Computed values

Nb2CN (P4/mmm) by GGA-PBEsol => volume 10.7 Å³ per atom
L12 Pt3In by WC => volume 16.1 Å³ per atom [measured: volume 15.86 Å³/atom (diffraction)]
Al2Mo (P4/mmm, No. 123) by PW91 => volume 19.4 Å³ per atom
alpha-Zr, +1.2% strain applied along the [11-20] axis by PET-OMat-S (machine-learned potential) => volume 23.5 Å³ per atom [measured: unstrained Zr (P63/mmc): volume 23.28 Å³/atom (diffraction)]
hexagonal CdSe by r²SCAN => volume 28.9 Å³ per atom [measured: volume 28.05 Å³/atom (diffraction)]
Ti3AlC (Pm-3m) by r²SCAN => volume 14.5 Å³ per atom
half-Heusler ScNiSb (F-43m, No. 216), pressurized to 10 GPa by PET-OMat-S (machine-learned potential) => volume 17.5 Å³ per atom
K (Im-3m, No. 229) by DFT-LDA => volume 58.4 Å³ per atom [measured: volume 71.77 Å³/atom (66 K, diffraction)]